Computed values

| formula | symmetry | case | theory | remark | result | experiment |
|---|---|---|---|---|---|---|
| GeSi4C4Sn | Imm2 | +2% biaxial strain in the (001) plane | MACE-MPA-0 (machine-learned potential) | - | mean atomic volume 13.4 A^3/atom | - |
| Hf3S4Se2 | Cm | - | SevenNet-0+D3(BJ) (machine-learned potential) | - | Hill-averaged shear modulus GH 25.09 GPa; E_VRH 63.09 GPa | - |
| Cr4ZnSiC2 | P-6m2 | biaxial ε∥ = -0.8%, (0001) plane | PBE | - | DOS within ~0.2 eV of EF 0.691 states/eV per atom | - |
| wurtzite cadmium selenide | - | - | GW (G₀W₀@PBE) | - | calculated minimum direct energy gap 1.159 eV | band gap 1.74 eV (300 K) |
| SiO2 (silicon dioxide) | C2 | - | LDA | - | mean atomic volume 16.5 A^3/atom | SiO2 (P3221): volume 12.55 Å³/atom (diffraction) |
| AgLiCl2 | R-3m | -0.5% uniaxial strain along [0001] | PBEsol | - | mean transverse normal strain 0.205 % | - |
| NiAuSn8 | C222 | - | RPBE | doubtful: it includes the strain energy of another functional's geometry | formation energy from the elements -0.02 eV atom⁻¹ | - |
| HfTiN | Cmmm | biaxial ε∥ = -3%, (010) plane | PBE | - | unit-cell parameter a 6.825 Å; b-axis lattice constant 7.678 Å; lattice constant c 3.057 Å; theoretical density 9.965 g cm⁻³; average nearest-neighbour interatomic distance 2.106 Å; shortest N nearest-neighbour distance 2.047 Å | - |